DFT results

SiSnO4 in P21/c, No. 14 | PET-OMAD-S (machine-learned potential) | Hill shear modulus: 129.3 GPa | Hill-averaged Young's modulus: 324.9 GPa | Hill-averaged Poisson ratio: 0.256 | polycrystalline P-wave velocity: 8.151 km/s | transverse elastic wave velocity in the polycrystal: 4.666 km/s | elastic Debye temperature θ_D: 720.7 K
CaMgZnWO6 in R3, No. 146 | PBEsol | Hill shear modulus: 53.88 GPa | Hill-averaged Young's modulus: 143.0 GPa | elastic constant C11: 241.1 GPa | elastic constant C12: 111.3 GPa | elastic constant C13: 83.93 GPa | elastic constant C33: 210.3 GPa
VMnRu2 in P4/mmm | MACE-MPA-0 (machine-learned potential) | Hill shear modulus: 94.21 GPa | Hill-averaged Young's modulus: 247.6 GPa | elastic constant C11: 354.8 GPa | elastic constant C12: 110.8 GPa | elastic constant C13: 189.7 GPa | elastic constant C33: 311.2 GPa
Cd3Hg2Zn2Te7 in R3m, No. 160 | PBEsol | Hill shear modulus: 15.66 GPa | Hill-averaged Young's modulus: 41.92 GPa | elastic constant C11: 66.81 GPa | elastic constant C12: 32.09 GPa | elastic constant C13: 29.00 GPa | elastic constant C33: 75.36 GPa
ZnGa2O4 in Imma | MACE-MPA-0 (machine-learned potential) | Hill shear modulus: 72.53 GPa | Hill-averaged Young's modulus: 190.9 GPa | Hill-averaged Poisson ratio: 0.316 | polycrystalline P-wave velocity: 6.737 km/s | transverse elastic wave velocity in the polycrystal: 3.493 km/s | elastic Debye temperature θ_D: 527.8 K [observed: ZnGa2O4 (Fd-3m): Young's modulus = 227 GPa (polycrystal)]
MoPd2Au2 in P-3m1, No. 164 | EAM (force field) | Hill shear modulus: 31.52 GPa | Hill-averaged Young's modulus: 88.46 GPa | elastic constant C11: 197.5 GPa | elastic constant C12: 134.6 GPa | elastic constant C13: 118.0 GPa | elastic constant C33: 237.9 GPa
TiCu5 in Cmmm, No. 65 | SevenNet-l3i5 (machine-learned potential) | Hill shear modulus: 34.68 GPa | Hill-averaged Young's modulus: 95.81 GPa | Hill-averaged Poisson ratio: 0.382 | polycrystalline P-wave velocity: 4.748 km/s | transverse elastic wave velocity in the polycrystal: 2.078 km/s | elastic Debye temperature θ_D: 300.2 K
MgZrPdAg in F-43m | EAM (force field) | Hill shear modulus: 29.32 GPa | Hill-averaged Young's modulus: 81.38 GPa | elastic constant C11: 130.8 GPa | elastic constant C12: 115.5 GPa | elastic constant C44: 65.46 GPa | Hill-averaged Poisson ratio: 0.388
BaPb2MgO in P4/mmm, No. 123 | MACE-MPA-0 (machine-learned potential) | Hill shear modulus: 20.01 GPa | Hill-averaged Young's modulus: 52.35 GPa | elastic constant C11: 66.34 GPa | elastic constant C12: 35.78 GPa | elastic constant C13: 25.95 GPa | elastic constant C33: 104.5 GPa
CdIn2S2Se2 in C2 | PET-OMAD-S (machine-learned potential) | Hill shear modulus: 15.39 GPa | Hill-averaged Young's modulus: 38.93 GPa | Hill-averaged Poisson ratio: 0.265 | polycrystalline P-wave velocity: 3.098 km/s | transverse elastic wave velocity in the polycrystal: 1.753 km/s | elastic Debye temperature θ_D: 194.1 K
LaAsO3 in R3m, No. 160 | PBEsol | Hill shear modulus: 12.47 GPa | Hill-averaged Young's modulus: 34.63 GPa | elastic constant C11: 124.7 GPa | elastic constant C12: 93.86 GPa | elastic constant C13: 42.74 GPa
Cu2InBTe4 in I-4, No. 82 | PET-MAD-S 1.6 (machine-learned potential) | Hill shear modulus: 28.27 GPa | Hill-averaged Young's modulus: 72.74 GPa | elastic constant C11: 80.93 GPa | elastic constant C12: 43.07 GPa | elastic constant C13: 45.11 GPa | elastic constant C33: 82.95 GPa
Ag2InScSe3S in P1, No. 1 | PET-MAD-S 1.6 (machine-learned potential) | Hill shear modulus: 9.20 GPa | Hill-averaged Young's modulus: 25.90 GPa | Hill-averaged Poisson ratio: 0.408 | polycrystalline P-wave velocity: 3.446 km/s | transverse elastic wave velocity in the polycrystal: 1.359 km/s | elastic Debye temperature θ_D: 153.1 K
Cd2Zn2STe3 in P3m1, No. 156 | AM05 | Hill shear modulus: 15.57 GPa | Hill-averaged Young's modulus: 42.41 GPa | elastic constant C11: 68.97 GPa | elastic constant C12: 40.18 GPa | elastic constant C13: 37.53 GPa
ScSn2NbO6 in Amm2, No. 38 | PET-OMAD-S (machine-learned potential) | Hill shear modulus: 42.16 GPa | Hill-averaged Young's modulus: 110.6 GPa | Hill-averaged Poisson ratio: 0.311 | polycrystalline P-wave velocity: 5.197 km/s | transverse elastic wave velocity in the polycrystal: 2.719 km/s | elastic Debye temperature θ_D: 378.2 K
Zn6SnO8 in Fm-3m, No. 225 | rigid-ion Morse (force field) | Hill shear modulus: 81.32 GPa | Hill-averaged Young's modulus: 205.2 GPa | elastic constant C11: 219.5 GPa | elastic constant C12: 105.8 GPa | elastic constant C44: 103.4 GPa | Hill-averaged Poisson ratio: 0.262